Simulation summary

## ordered Cd0.5Mg0.5Te [P3m1]
GGA-PBEsol results
remark: without LO-TO splitting
maximum zone-center phonon frequency (no LO-TO splitting): 245 cm-1

## Sn3TiO8 [Immm]
GGA-PBE results
formation enthalpy: -1.97 eV per atom

## RuCo2PtSi4 [R-3m]
GGA-PBE results
mean density of states in a window of roughly ±0.2 eV centred on E_F: 0.478 states/eV per atom

## GaFeLa2O6 [P4/mmm]
GGA-PBE results
mean density of states in a window of roughly ±0.2 eV centred on E_F: 0.298 states/eV per atom
spin polarization P close to the Fermi level: -66.02 %

## NbSi3C2Ge2 [P3m1], under 15 GPa pressure
GGA-PBEsol results
mean density of states in a window of roughly ±0.2 eV centred on E_F: 0.249 states/eV per atom

## cubic cadmium monosulfide [F-43m], under 3 GPa pressure
GGA-PBE results
remark: without LO-TO splitting
maximum zone-center phonon frequency (no LO-TO splitting): 239 cm-1
observed: CdS (F-43m): highest zone-centre phonon = 246 cm⁻¹ (film, 4.1 nm, 100 K, in situ resonant Raman)

## trigonal Te [P3121], -0.75% biaxial strain in the (10-10) plane
PET-OMAD-S (machine-learned potential) results
lowest zone-center optical phonon frequency (negative if imaginary): 65.61 cm-1

## Al2Ni9Nb [P4/mmm], +0.75% axial strain in the [100] direction
WC results
calculated energy gap: 0.00 eV

## PaYBa2O6 [Fm-3m], under 2.5 GPa pressure
r²SCAN results
calculated energy gap: 3.95 eV

## CaRuO3 (calcium ruthenium trioxide) [Imma]
revPBE results
mean density of states in a window of roughly ±0.4 eV centred on E_F: 0.499 states/eV per atom
spin polarization P close to the Fermi level: -36.34 %
largest on-site spin moment: 1.017 μ_B

## SnSiGe2 [P-4m2]
GGA-PBEsol results
lowest zone-center optical phonon frequency (negative if imaginary): 67.03 cm-1

## CoRhLu [Imma]
r²SCAN results
remark: doubtful: it includes the strain energy of another functional's geometry
formation enthalpy: -0.55 eV per atom

## NbVS4, 2D sheet, isotropic in-plane strain of +4%
LDA results
net magnetization: 0.13 μ_B/atom

## Bi3SbSe6, 2D sheet
GGA-PBEsol results
electron affinity (EA): 5.10 eV

## Pd3As2Se2 [C2/m], +5.4% shear strain between [010] and [001]
optB88-vdW results
mean density of states in a window of roughly ±0.4 eV centred on E_F: 0.380 states/eV per atom

## Cd4HgTe5 [Imm2], +1% uniaxial strain along [100]
Stillinger-Weber (force field) results
V/N: 34.1 A^3/atom